Benchmark for Sr2GeSe4 (Ama2)

Band gap. Measurements give 2.0 eV (optical). Calculations give 2.72 eV with TASK, 1.66 eV with PBEsol, 1.52 eV with PBEsol+D3(BJ), 3.23 eV with an optimally tuned hybrid with spin-orbit coupling, 3.33 eV with GW (G0W0@r2SCAN), 1.75 eV with PBE, 3.09 eV with DD-r2SCANH with spin-orbit coupling, 3.37 eV with DSH, 2.18 eV with r2SCAN, 2.12 eV with r2SCAN+rVV10, 3.17 eV with DD-RSH-CAM with spin-orbit coupling, 1.70 eV with LDA, 3.59 eV with evGW0 and 2.75 eV with HSE06.

Volume. Measurements give 28.70 Å³/atom (diffraction). Calculations give 30.04 Å³/atom with PBE, 30.11 Å³/atom with SevenNet-0 (machine-learned potential), 28.18 Å³/atom with PBEsol, 28.73 Å³/atom with r2SCAN+rVV10, 26.75 Å³/atom with PBEsol+D3(BJ), 29.44 Å³/atom with r2SCAN, 28.15 Å³/atom with PET-OMAD-S (machine-learned potential) and 28.33 Å³/atom with HSEsol.

Density. Measurements give 4.66 g/cm³ (orthorhombic, calculated from lattice parameters). Calculations give 4.74 g/cm³ with PBEsol, 4.45 g/cm³ with PBE, 4.54 g/cm³ with r2SCAN, 4.66 g/cm³ with r2SCAN+rVV10 and 4.72 g/cm³ with HSEsol.